DFT results

BLYP gives Si7C3 (space group R3m) ((0001) biaxial strain, ε = -1.5%) a V/N of 14.4 Å³/atom.
LAK predicts that NbTaNa2O6 (space group Pmm2) (at p = 6 GPa) has a V/N of 12.4 Å³/atom.
PET-OMat-S (machine-learned potential) predicts that hexagonal diamond silicon has a V/N of 20.4 Å³/atom. Experiment gives Si (Fd-3m) a volume of 20.02 Å³/atom (diffraction).
PBE+D3(BJ) predicts that α-quartz silica ((0001) biaxial strain, ε = -1.5%) has a V/N of 12.3 Å³/atom. Experimentally, unstrained SiO2 (P3221) has a volume of 13.03 Å³/atom (diffraction).